PET-OMAD-S (machine-learned potential) run on wurtz-stannite Ag₂CdS₄Si, applied [010]–[100] shear of +3.6% (remark: without LO-TO splitting) finished: highest zone-center phonon = 511 cm⁻¹
DFT (PBEsol) run on silicon [P2₁/m] finished: calculated band gap = 0.15 eV; vs experiment: Si (phase not stated): band gap 1.17 eV (near 0 K)
PBE0 run on Cd₃Se₂Te [P3m1] finished: calculated band gap = 1.61 eV
HSE06 hybrid DFT run on Cd₂MgSe₂Te [Cm] finished: calculated smallest direct gap = 1.838 eV
HSE06 hybrid DFT run on HfPd₃ [Pm3̄m] finished: lowest optical phonon at the zone centre (negative if imaginary) = 106.0 cm⁻¹
SCAN0 run on Al₂GaIn₃P₆ [P3m1] finished: calculated smallest direct gap = 2.600 eV
HSE06 hybrid DFT run on BaMg₂Zn₂ [Cmmm] finished: lowest optical phonon at the zone centre (negative if imaginary) = 54.59 cm⁻¹
r2SCAN meta-GGA run on Fe8Co2GaSn [I4/mmm] finished: volume = 12.5 Å³ per atom
BLYP run on barium hexafluoroplumbate [R3̄] finished: mean electronic relative permittivity = 2.635, long-wavelength refractive index (mean over directions) = 1.623, birefringence (extraordinary less ordinary index) = 0.060
BEEF-vdW run on C₂FeN₂S₂ [C2/m], uniaxial strain ε = +0.75% along [100] (remark: not the ground state) finished: magnetic moment = 0.57 μB per atom
DFT (PBEsol) run on Ba2SrLa3N3O3 [Cm] (remark: doubtful: it relaxed to a cell whose proportions differ from the given one's by over 8%) finished: longitudinal speed of sound in a polycrystal = 4.377 km/s, transverse speed of sound in a polycrystal = 1.764 km/s, elastic Debye temperature = 223.6 K
DFT (PBEsol) run on CaLiN [P4₂/mmc] finished: formation energy = -0.73 eV per atom; vs experiment: CaLiN (Pnma): formation enthalpy -217 kJ/mol (powder, high-temperature oxide melt drop solution calorimetry)
HSE06 hybrid DFT run on AlN₂Sc [R3̄m], under an applied pressure of 2.5 GPa finished: calculated smallest direct gap = 3.838 eV
HSE06 hybrid DFT run on Cd₄S₄SnTe [R3m] finished: volume = 22.5 Å³ per atom
DFT (PBEsol) run on Rb2BiSbO4 [C2] finished: longitudinal speed of sound in a polycrystal = 2.788 km/s, transverse speed of sound in a polycrystal = 1.557 km/s, elastic Debye temperature = 187.7 K
HSE06 hybrid DFT run on Cd4HgZnSe6 [P3m1] (remark: without LO-TO splitting) finished: highest zone-center phonon = 221 cm⁻¹